## helvite (Be3Mn4Si3O12S)
DFT (r2SCAN) results
rigidity modulus μ of the isotropic aggregate: 46.4 GPa
polycrystalline Young's modulus E: 124 GPa
isotropic Poisson ratio ν: 0.331
elastic constant C11: 171 GPa
elastic constant C12: 97.9 GPa
elastic constant C13: 97.9 GPa

## beta-plumbous fluoride
DFT (r2SCAN) results
rigidity modulus μ of the isotropic aggregate: 24.6 GPa
polycrystalline Young's modulus E: 66.6 GPa
elastic constant C12: 59.0 GPa
elastic constant C13: 59.0 GPa
observed: shear modulus = 22.43 GPa (fluorite, single crystal, 298 K, Hill average of single-crystal constants, resonance), Young's modulus = 60.6 GPa (β), C12 = 47.1 GPa (at room temperature)

## alpha-elemental chromium
r²SCANh results
rigidity modulus μ of the isotropic aggregate: 116 GPa
polycrystalline Young's modulus E: 256 GPa
isotropic Poisson ratio ν: 0.105
elastic constant C11: 272 GPa
elastic constant C12: 26.1 GPa
elastic constant C13: 26.1 GPa
observed: shear modulus = 117 GPa (bcc), Young's modulus = 279 GPa (293 K), Poisson's ratio = 0.212 (300 K), C11 = 339.8 GPa (bcc, 298 K), C12 = 67.8 GPa (bcc, single crystal, 298 K, adiabatic)

## chalcopyrite zinc silicon diphosphide in I-42d
SCAN results
rigidity modulus μ of the isotropic aggregate: 61.3 GPa
polycrystalline Young's modulus E: 152 GPa
isotropic Poisson ratio ν: 0.237
elastic constant C11: 153 GPa
elastic constant C12: 63.6 GPa
elastic constant C13: 69.7 GPa

## rock salt stannous telluride
AM05 results
rigidity modulus μ of the isotropic aggregate: 30.5 GPa
polycrystalline Young's modulus E: 74.6 GPa
isotropic Poisson ratio ν: 0.224
elastic constant C11: 132 GPa
elastic constant C12: 1.3 GPa
elastic constant C13: 1.3 GPa
observed: shear modulus = 20.8 GPa (isotropic average of measured elastic constants), Young's modulus = 51.2 GPa (ultrasonic pulse echo), Poisson's ratio = 0.267 (isotropic average of measured elastic constants), C11 = 112.5 GPa (298 K), C12 = 2.1 GPa (cubic, 293 K)

## rhombohedral LaAlO3 in R-3c
BLYP results
rigidity modulus μ of the isotropic aggregate: 98.4 GPa
polycrystalline Young's modulus E: 248 GPa
isotropic Poisson ratio ν: 0.258
elastic constant C11: 315 GPa
elastic constant C12: 110 GPa
elastic constant C13: 86.4 GPa
observed: C11 = 337 GPa (Brillouin scattering and ultrasound), C12 = 151 GPa (Brillouin scattering and ultrasound), C13 = 93 GPa (Brillouin scattering and ultrasound)

## wurtzite cadmium(II) selenide in P63mc
r²SCAN0 results
rigidity modulus μ of the isotropic aggregate: 16.3 GPa
polycrystalline Young's modulus E: 44.4 GPa
isotropic Poisson ratio ν: 0.364
elastic constant C11: 77.4 GPa
elastic constant C12: 46.0 GPa
elastic constant C13: 39.2 GPa
observed: shear modulus = 15.3 GPa, Young's modulus = 42 GPa, Poisson's ratio = 0.38 (polycrystal, 295 K, from pulse-echo speeds of sound), C11 = 74.1 GPa (hexagonal, single crystal, constant electric field), C12 = 45.2 GPa, C13 = 39.3 GPa (at room temperature, on a single crystal)

## zinc blende gallium(III) antimonide in F-43m
hybrid DFT (HSE06) results
rigidity modulus μ of the isotropic aggregate: 35.9 GPa
polycrystalline Young's modulus E: 88.1 GPa
isotropic Poisson ratio ν: 0.225
elastic constant C11: 87.0 GPa
elastic constant C12: 36.7 GPa
elastic constant C13: 36.7 GPa
observed: shear modulus = 35.4 GPa (zincblende, isotropic polycrystal average), Young's modulus = 76 GPa (sphalerite), Poisson's ratio = 0.3 (sphalerite), C11 = 88.5 GPa (single crystal, 298 K, adiabatic), C12 = 40.33 GPa (single crystal, 293 K, ultrasonic)

## B2 nickel monoaluminide
BLYP results
rigidity modulus μ of the isotropic aggregate: 57.8 GPa
polycrystalline Young's modulus E: 153 GPa
isotropic Poisson ratio ν: 0.323
elastic constant C11: 182 GPa
elastic constant C12: 125 GPa
elastic constant C13: 125 GPa
observed: shear modulus = 70 GPa (single crystal, aggregate average of measured single-crystal constants), Young's modulus = 188 GPa (polycrystal, 298 K), Poisson's ratio = 0.31 (single crystal, aggregate average of measured single-crystal constants), C11 = 199 GPa, C12 = 143 GPa (B2, single crystal, 298 K)

## rock salt lead monoselenide in Fm-3m
r²SCAN+D4 results
rigidity modulus μ of the isotropic aggregate: 30.3 GPa
polycrystalline Young's modulus E: 76.1 GPa
isotropic Poisson ratio ν: 0.257
elastic constant C11: 133 GPa
elastic constant C12: 11.5 GPa
elastic constant C13: 11.5 GPa
observed: shear modulus = 26.2 GPa (isotropic average of measured elastic constants), Young's modulus = 65.2 GPa (300 K, ultrasonic pulse-echo), Poisson's ratio = 0.29 (300 K, ultrasonic pulse-echo), C11 = 123.7 GPa (300 K), C12 = 19.8 GPa (rock salt, 195.8 K)

## Ca(OH)2 in P-3m1
HSEsol results
rigidity modulus μ of the isotropic aggregate: 21.9 GPa
polycrystalline Young's modulus E: 54.9 GPa
isotropic Poisson ratio ν: 0.256
elastic constant C11: 111 GPa
elastic constant C12: 35.6 GPa
elastic constant C13: 10.4 GPa
observed: shear modulus = 20.9 GPa (single crystal, Brillouin scattering), Young's modulus = 38 GPa, Poisson's ratio = 0.305, C11 = 102.8 GPa (single crystal, Brillouin scattering), C12 = 36.18 GPa (portlandite), C13 = 8.4 GPa (portlandite, single crystal, Brillouin spectroscopy)

## TbIG garnet
DFT (LDA) results
rigidity modulus μ of the isotropic aggregate: 72.6 GPa
polycrystalline Young's modulus E: 191 GPa
isotropic Poisson ratio ν: 0.318
elastic constant C11: 275 GPa
elastic constant C12: 125 GPa
elastic constant C13: 125 GPa

## PbFeO(BO3) in Pnma
vdW-DF-cx results
rigidity modulus μ of the isotropic aggregate: 40.3 GPa
polycrystalline Young's modulus E: 103 GPa
isotropic Poisson ratio ν: 0.282
elastic constant C11: 81.6 GPa
elastic constant C12: 41.8 GPa
elastic constant C13: 68.2 GPa

## tetragonal HoPO4 (holmium(III) phosphate) in I41/amd
vdW-DF-cx results
rigidity modulus μ of the isotropic aggregate: 66.7 GPa
polycrystalline Young's modulus E: 175 GPa
isotropic Poisson ratio ν: 0.311
elastic constant C11: 292 GPa
elastic constant C12: 32.0 GPa
elastic constant C13: 100 GPa
observed: Young's modulus = 170 GPa (polycrystal, 98% dense), Poisson's ratio = 0.299 (polycrystal, 98% dense)

## cubic Cs2AgBiBr6 (caesium silver bismuth bromide) in Fm-3m
PBE0 results
rigidity modulus μ of the isotropic aggregate: 7.84 GPa
polycrystalline Young's modulus E: 21.0 GPa
isotropic Poisson ratio ν: 0.337
elastic constant C11: 33.9 GPa
elastic constant C12: 15.1 GPa
elastic constant C13: 15.1 GPa
observed: Young's modulus = 22.6 GPa, C11 = 44.52 GPa (single crystal, inelastic X-ray scattering), C12 = 17.6 GPa (by inelastic x-ray scattering, on a single crystal)

## 2H-molybdenum(IV) selenide
LAK results
rigidity modulus μ of the isotropic aggregate: 24.3 GPa
polycrystalline Young's modulus E: 60.6 GPa
isotropic Poisson ratio ν: 0.244
elastic constant C11: 162 GPa
elastic constant C12: 41.5 GPa
elastic constant C13: 8.5 GPa
observed: C11 = 191 GPa (single crystal, micro-Brillouin light scattering), C12 = 49 GPa (single crystal, micro-Brillouin light scattering)

## CsCl-type LaAg in Pm-3m
optB86b-vdW results
rigidity modulus μ of the isotropic aggregate: 15.6 GPa
polycrystalline Young's modulus E: 42.9 GPa
isotropic Poisson ratio ν: 0.373
elastic constant C11: 67.5 GPa
elastic constant C12: 50.9 GPa
elastic constant C13: 50.9 GPa
observed: C11 = 60.3 GPa (270 K, elastic constant measurement), C12 = 43.2 GPa (270 K, elastic constant measurement)

## Ti2InC MAX phase
optB88-vdW results
rigidity modulus μ of the isotropic aggregate: 96.7 GPa
polycrystalline Young's modulus E: 233 GPa
isotropic Poisson ratio ν: 0.203
elastic constant C11: 283 GPa
elastic constant C12: 68.7 GPa
elastic constant C13: 57.0 GPa

## orthorhombic K2SO4 (dipotassium sulfate) in Pnma
hybrid DFT (HSE06) results
rigidity modulus μ of the isotropic aggregate: 14.0 GPa
polycrystalline Young's modulus E: 36.1 GPa
isotropic Poisson ratio ν: 0.291
elastic constant C11: 51.9 GPa
elastic constant C12: 19.2 GPa
elastic constant C13: 17.9 GPa
observed: shear modulus = 17.4 GPa, Young's modulus = 44.1 GPa, Poisson's ratio = 0.27

## manganese(II) aluminate spinel in Fd-3m
SCAN results
rigidity modulus μ of the isotropic aggregate: 83.4 GPa
polycrystalline Young's modulus E: 220 GPa
isotropic Poisson ratio ν: 0.319
elastic constant C11: 281 GPa
elastic constant C12: 163 GPa
elastic constant C13: 163 GPa
observed: shear modulus = 88.7 GPa (single crystal, Brillouin scattering), C11 = 271.3 GPa (single crystal, Brillouin scattering), C12 = 164.8 GPa (single crystal, Brillouin scattering)

## Ti2GeC MAX phase in P63/mmc
r²SCAN+D3 results
rigidity modulus μ of the isotropic aggregate: 120 GPa
polycrystalline Young's modulus E: 292 GPa
isotropic Poisson ratio ν: 0.220
elastic constant C11: 316 GPa
elastic constant C12: 84.9 GPa
elastic constant C13: 108 GPa

## dolomite CaMg(CO3)2 in R-3
DFT (PBE) results
rigidity modulus μ of the isotropic aggregate: 43.1 GPa
polycrystalline Young's modulus E: 111 GPa
isotropic Poisson ratio ν: 0.288
elastic constant C11: 188 GPa
elastic constant C12: 63.9 GPa
elastic constant C13: 53.0 GPa
observed: shear modulus = 45 GPa (dolomite, isotropic polycrystal average), Young's modulus = 116.6 GPa (dolomite), Poisson's ratio = 0.295 (dolomite), C11 = 205 GPa (dolomite, 298 K), C12 = 71 GPa (ultrasonic), C13 = 57.4 GPa (dolomite)

## V2GeC MAX phase
PBE+D3 results
rigidity modulus μ of the isotropic aggregate: 113 GPa
polycrystalline Young's modulus E: 284 GPa
isotropic Poisson ratio ν: 0.263
elastic constant C11: 312 GPa
elastic constant C12: 132 GPa
elastic constant C13: 150 GPa

## Be4B in P4/nmm
optB86b-vdW results
rigidity modulus μ of the isotropic aggregate: 149 GPa
polycrystalline Young's modulus E: 329 GPa
isotropic Poisson ratio ν: 0.103
elastic constant C11: 370 GPa
elastic constant C12: -13.3 GPa
elastic constant C13: 56.9 GPa
observed: shear modulus = 135 GPa (ceramic, contains BeO and BeB2 impurities, some porosity), Poisson's ratio = 0.094 (ceramic, 1.5% voids)

## cubic LaB6 (lanthanum hexaboride) in Pm-3m
DFT (LDA) results
rigidity modulus μ of the isotropic aggregate: 142 GPa
polycrystalline Young's modulus E: 341 GPa
isotropic Poisson ratio ν: 0.201
elastic constant C11: 510 GPa
elastic constant C12: 29.8 GPa
elastic constant C13: 29.8 GPa
observed: Young's modulus = 479 GPa (CaB6 type), Poisson's ratio = 0.2, C11 = 453.3 GPa (single crystal, 300 K, sound velocity), C12 = 18 GPa (single crystal, 200 K, ultrasonic)

## α-elemental bismuth
rev-vdW-DF2 results
rigidity modulus μ of the isotropic aggregate: 15.9 GPa
polycrystalline Young's modulus E: 41.3 GPa
isotropic Poisson ratio ν: 0.298
elastic constant C11: 74.2 GPa
elastic constant C12: 23.1 GPa
elastic constant C13: 23.3 GPa
observed: shear modulus = 11.8 GPa (291 K), Young's modulus = 31.7 GPa (298 K), Poisson's ratio = 0.33 (293 K, isotropic solid), C11 = 63.4 GPa (α-As type), C12 = 24.7 GPa (301 K), C13 = 24.5 GPa (301 K)

## CaTi2O4-type magnesium chromite
rev-vdW-DF2 results
rigidity modulus μ of the isotropic aggregate: 99.7 GPa
polycrystalline Young's modulus E: 255 GPa
isotropic Poisson ratio ν: 0.279
elastic constant C11: 346 GPa
elastic constant C12: 116 GPa
elastic constant C13: 73.5 GPa

## pyrite-type platinum diarsenide
optB86b-vdW results
rigidity modulus μ of the isotropic aggregate: 87.3 GPa
polycrystalline Young's modulus E: 218 GPa
isotropic Poisson ratio ν: 0.247
elastic constant C11: 305 GPa
elastic constant C12: 63.3 GPa
elastic constant C13: 63.3 GPa

## trigonal LiSrAlF6 (lithium strontium hexafluoroaluminate) in P-31c
HSE06+D3 results
rigidity modulus μ of the isotropic aggregate: 33.1 GPa
polycrystalline Young's modulus E: 85.3 GPa
isotropic Poisson ratio ν: 0.289
elastic constant C11: 109 GPa
elastic constant C12: 41.6 GPa
elastic constant C13: 49.4 GPa
observed: Young's modulus = 109 GPa (trigonal, 300 K)

## gamma-CuI in F-43m
DFT (PBE) results
rigidity modulus μ of the isotropic aggregate: 15.2 GPa
polycrystalline Young's modulus E: 40.3 GPa
isotropic Poisson ratio ν: 0.328
elastic constant C11: 50.8 GPa
elastic constant C12: 33.1 GPa
elastic constant C13: 33.1 GPa
observed: C11 = 45.1 GPa (sphalerite), C12 = 30.7 GPa (sphalerite)

## MgAl2O4 spinel in Fd-3m
B3LYP results
rigidity modulus μ of the isotropic aggregate: 108 GPa
polycrystalline Young's modulus E: 274 GPa
isotropic Poisson ratio ν: 0.265
elastic constant C11: 279 GPa
elastic constant C12: 152 GPa
elastic constant C13: 152 GPa
observed: shear modulus = 108 GPa, Young's modulus = 260 GPa (spinel, 298 K), Poisson's ratio = 0.26 (spinel, ceramic, Raytran spinel), C11 = 282.9 GPa (spinel, single crystal, MHz ultrasonics), C12 = 159.79 GPa (spinel, single crystal, 298 K, adiabatic, synthetic crystal, Brillouin scattering)

## antifluorite diberyllium boride
hybrid DFT (HSE06) results
rigidity modulus μ of the isotropic aggregate: 109 GPa
polycrystalline Young's modulus E: 264 GPa
isotropic Poisson ratio ν: 0.209
elastic constant C11: 257 GPa
elastic constant C12: 98.3 GPa
elastic constant C13: 98.3 GPa
observed: shear modulus = 123 GPa (ceramic, ultrasonic velocity)